Calculated properties

We ran DFT (PBEsol) on PdSe in P42/m (+1% uniaxial strain along [100]) and found that its mean density of states in a window of roughly ±0.4 eV centred on EF is 0.220 states/eV per atom, its E_strain is 0.392 meV/atom and its axial stress under uniaxial loading (tensile positive) is 0.675 GPa.
When Au1 Ga1 Se2 in P4/nmm, #129 is calculated with DFT (PBE), the mean density of states in a window of roughly ±0.2 eV centred on EF is 0.268 states/eV per atom.
When Fe in Fm-3m is calculated with CHGNet 0.3.0 (machine-learned potential), the atomic volume is 10.7 Å³ per atom. Experiment gives Fe (Im-3m) a volume of 11.70 Å³/atom (8 K, diffraction).
When Ni in I4/mmm, #139 (at a pressure of 4 GPa) is calculated with DFT-LDA (remark: doubtful), the mean density of states in a window of roughly ±0.2 eV centred on EF is 1.408 states/eV per atom and the DOS spin polarization near EF is -60.14 %.
When Mo1 S3 Se1 W1 in P3m1, #156 is calculated with PBE+D3(BJ), the atomic volume is 17.9 Å³ per atom.
We ran DFT (PBEsol) on Hg1 Pd1 in P4/mmm, #123 (in the PdZn lattice) and found that its ρ0λ within the basal plane is 10.09 10⁻¹⁶ Ω m² and its ρ × λ parallel to the c axis is 7.777 10⁻¹⁶ Ω m².
When Hg2 Mg3 S4 Se1 in R3m, #160 is calculated with DFT (PBEsol), the a is 4.116 Å, the lattice parameter c is 49.87 Å, the calculated density is 4.639 g/cm^3, the nearest-neighbor distance averaged over all atoms is 2.493 Å, the shortest Hg–neighbor distance in the first coordination shell is 2.527 Å and the longest Hg–neighbour distance in the first coordination sphere is 2.609 Å.
When YHg in Pm-3m (on the lattice of YZn) is calculated with CHGNet 0.3.0 (machine-learned potential), the B0 is 131 GPa.
We ran DFT (r2SCAN) on a two-dimensional (2D) nanosheet of Hf3 S8 Ti1 (biaxial in-plane strain ε = +2%) and found that its computed band gap is 1.09 eV.
When a two-dimensional (2D) nanosheet of Ga1 Ge1 Sb1 Te4 (biaxial in-plane strain ε = +2.4%) is calculated with PET-OMAD-S (machine-learned potential), the E_strain is 6.430 meV/atom and the average in-plane stress σ2D (+ tensile, − compressive) is 2.001 N/m.
When S1 Se1 Sn1 in P3m1, #156 (+1.6% biaxial strain parallel to (0001), zero out-of-plane strain) is calculated with PBEsol+D3, the electron effective mass is 0.30 m0.
We ran hybrid DFT (HSE06) on a sheet of GeBi2Te4 and found that its VBM depth below vacuum is 5.57 eV.
We ran PBE+U on wurtzite ZnO in P63mc (-0.8% uniaxial strain along [1-100]) and found that its E_strain is 0.391 meV/atom and its axial stress under uniaxial loading (tensile positive) is -1.067 GPa.
When Ni2PCl in P4mm is calculated with rev-vdW-DF2, the mean density of states in a window of roughly ±0.4 eV centred on EF is 0.848 states/eV per atom.
We ran rev-vdW-DF2 on Nb1 Pt1 Se4 in P2/m, #10 (remark: doubtful: it includes the strain energy of another functional's geometry) and found that its formation energy per atom is -0.45 eV atom⁻¹.
We ran DFT (PBEsol) on Ba2 O6 Sn1 Ti1 in Fm-3m, #225 (in the Ba₂ZrSnO₆ lattice) (remark: doubtful) and found that its lowest optical phonon frequency at Γ (imaginary shown as negative) is 102.8 cm⁻¹.
When InGaP2 in P3m1 (+3% uniaxial strain along [11-20]) is calculated with PBE+D3(BJ), the atomic volume is 23.6 Å³ per atom.
When Co3 Fe2 Mn1 Ni6 in Pmm2, #25 is calculated with PET-OMat-S (machine-learned potential), the VRH shear modulus G is 87.79 GPa, the E_VRH is 226.4 GPa, the Poisson's ratio (Voigt–Reuss–Hill average) is 0.289, the polycrystalline longitudinal sound velocity is 5.839 km/s, the shear sound speed (polycrystalline) is 3.178 km/s and the θD from the mean sound velocity is 473.5 K.
When Ge5 Si9 in R3m, #160 (uniaxially strained by -0.75% along [0001]) is calculated with GFN1-xTB (tight binding), the atomic volume is 22.7 Å³ per atom.
We ran DFT (PBE) on Cs2YAgF6 in Fm-3m (+1.5% biaxial strain in the (110) plane) and found that its calculated density is 4.567 g/cm^3, its nearest-neighbor distance averaged over all atoms is 2.436 Å, its shortest Ag–neighbor distance in the first coordination shell is 2.504 Å, its longest Ag–neighbour distance in the first coordination sphere is 2.577 Å and its relative change in the (110) interplanar spacing is -1.665 %.
When Au2 Cu1 Sn1 in C2/m, #12 (at a pressure of 0.5 GPa) is calculated with DFT (PBEsol), the a is 4.554 Å, the b is 4.575 Å, the lattice parameter c is 6.649 Å, the calculated density is 13.81 g/cm^3 and the nearest-neighbor distance averaged over all atoms is 2.751 Å.
We ran r²SCAN+D3(BJ) on Nb1 Re1 S2 Se2 in P-6m2, #187 ((0001)-plane biaxial strain: +3%) and found that its relative change in the (0001) interplanar spacing is -0.523 %.
When Al5 As3 In1 N3 in P3m1, #156 is calculated with r²SCAN+D3(BJ), the mean density of states in a window of roughly ±0.4 eV centred on EF is 0.169 states/eV per atom.
We ran DFT (PBEsol) on In1 N3 Y2 in P-3m1, #164 (in the Sc₂InN₃ lattice) and found that its static εr is 29.3.
When Lu2Pb2O7 in Fd-3m is calculated with MACE-MPA-0 (machine-learned potential), the atomic volume is 13.5 Å³ per atom.
When Ga1 S2 Sb1 Te1 in Imm2, #44 is calculated with DFT (PBE) (remark: without LO-TO splitting), the top zone-centre optical mode is 323 cm⁻¹.
When MgZn2O3 in P3m1 (+3% biaxial strain in the (0001) plane) is calculated with DFT (PBE), the direction-averaged hole mass mh (harmonic mean) is 0.830 m0, the E_strain is 12.96 meV/atom and the mean in-plane stress σ∥ (positive = tensile) is 5.411 GPa.
We ran PET-OMAD-S (machine-learned potential) on Mg2 O5 Zn3 in Imm2, #44 ((001)-plane biaxial strain: -1.5%) and found that its atomic volume is 11.8 Å³ per atom.
When Ni3Sn2Sb2 in C2/m (+2% biaxial strain in the (001) plane) is calculated with DFT (r2SCAN), the atomic volume is 18.5 Å³ per atom.
When C1 Ge1 Sn1 in P3m1, #156 is calculated with PET-OMAD-S (machine-learned potential), the formation energy per atom is 0.62 eV atom⁻¹.
When C2 Si1 W1 in P3m1, #156 (ordered, space group P3m1, 38% unlike pairs) is calculated with TPSS (remark: doubtful: it includes the strain energy of another functional's geometry), the energy difference ΔE with respect to the P63mc ordered configuration is -68.32 meV/atom.
When Ni5CrO8 in R-3m is calculated with DFT (r2SCAN), the computed lowest unoccupied minus highest occupied band energy on the Brillouin-zone sampling grid (can exceed the band gap, 0 if smaller than 0.1 eV) is 0.00 eV.